{"formula": "NbW4Mo", "sg": "C2/m", "xc": "DFT (PBEsol)", "lowest zone-centre optic mode frequency (negative when imaginary) [cm-1]": 148.9}
{"formula": "F5 N2 P1", "sg": "Immm, #71", "xc": "rVV10", "conduction-band effective mass [mₑ]": 1.38}
{"formula": "Al1 Ga1 Mn1", "sg": "P4₂/mmc, #131", "xc": "SevenNet-l3i5 (machine-learned potential)", "lowest zone-centre optic mode frequency (negative when imaginary) [cm-1]": 97.07}
{"formula": "In1 N1 Sc2", "sg": "R-3m, #166", "xc": "DFT (PBEsol)", "volume per atom [Å³ per atom]": 16.7}
{"formula": "SrCo2As2", "sg": "I4/mmm", "xc": "r2SCAN meta-GGA", "lowest zone-centre optic mode frequency (negative when imaginary) [cm-1]": 112.2}
{"formula": "Ga2 S1 Te2", "sg": "Cc, #9", "xc": "GAM", "conduction-band effective mass [mₑ]": 0.21}
{"formula": "CuAu-ordered CuAlSe2", "sg": "P-4m2", "case": "+1.6% uniaxial strain along [110]", "xc": "r2SCAN+D3(BJ)", "strain energy [meV per atom]": 0.622, "uniaxial stress σ (positive in tension) [GPa]": 0.591}
{"formula": "Mg2LaZn2", "sg": "I4/mmm", "case": "-1% biaxial strain in the (110) plane", "xc": "HISS+SOC", "computed band gap [eV]": 0.00}
{"formula": "TiCr2CN2", "sg": "P3m1", "xc": "r2SCAN meta-GGA", "density [g/cm3]": 6.156, "mean nearest-neighbour (NN) spacing [Å]": 2.030, "unit-cell parameter a [Å]": 2.742, "c lattice constant [Å]": 7.950, "average of the 6 shortest interatomic distances from the Cr site [Å]": 2.019}
{"formula": "Al2 As4 In3 N1", "sg": "Imm2, #44", "xc": "HSE06 hybrid DFT", "computed band gap [eV]": 0.00}
{"formula": "Cd1 Hg1 Mg1 S4 Zn1", "sg": "Pm, #6", "xc": "GW (G0W0@r2SCAN)", "computed minimum direct band gap [eV]": 2.475}
{"formula": "Li2SrSnTeSe3", "sg": "Cm", "xc": "BLYP", "remark": "doubtful: it relaxed to a cell whose proportions differ from the given one's by over 8%", "formation energy per atom [eV atom⁻¹]": -1.19}
{"formula": "Ca1 O8 Sn3 Sr1", "sg": "Cm, #8", "xc": "HSE06 hybrid DFT", "B0 [GPa]": 117}
{"formula": "γ-CuI", "sg": "F-43m, #216", "xc": "PET-MAD-S 1.6 (machine-learned potential)", "remark": "without LO-TO splitting", "highest optical phonon frequency at Γ [cm-1]": 135, "lab value": "highest zone-centre phonon = 126 cm⁻¹ (300 K, inelastic neutron scattering)"}
{"formula": "Al2 Ga1 Hf1", "sg": "I4/mmm, #139", "xc": "DFT-LDA", "N(E) within ~0.2 eV of EF [states/eV per atom]": 0.281, "mean Fermi speed [10⁵ m/s]": 7.285}
{"formula": "In2 O5 Sr2", "sg": "C2/m, #12", "xc": "DFT (PBEsol)", "remark": "doubtful", "mh* (harmonic average over directions) [mₑ]": 1.569}